{"formula": "perovskite ZrBaS3", "case": "ε_biax = +1% in the (100) plane", "lab value": "ZrBaS3 (orthorhombic distorted perovskite (GdFeO3 type), Pnma): a = 7.053, b = 9.973 Å (powder, Pnma setting, X-ray diffraction, on the paper's own axes)", "xc": "DFT-r2SCAN", "lattice parameter a [Å]": 8.689, "b-axis lattice constant [Å]": 3.939, "unit-cell parameter c [Å]": 14.59, "ρ [g cm⁻³]": 4.321, "average nearest-neighbor distance [Å]": 2.664, "shortest bond length from Ba to its first coordination sphere [Å]": 3.197}
{"formula": "Fe2SbTe", "sg": "P-6m2, #187", "case": "uniaxial strain ε = +1.6% along [0001]", "xc": "DFT-PBEsol", "lattice parameter a [Å]": 3.948, "unit-cell parameter c [Å]": 5.015, "ρ [g cm⁻³]": 8.857, "average nearest-neighbor distance [Å]": 2.551, "shortest bond length from Sb to its first coordination sphere [Å]": 2.603, "distance from antimony to the furthest atom in its first coordination sphere [Å]": 2.603}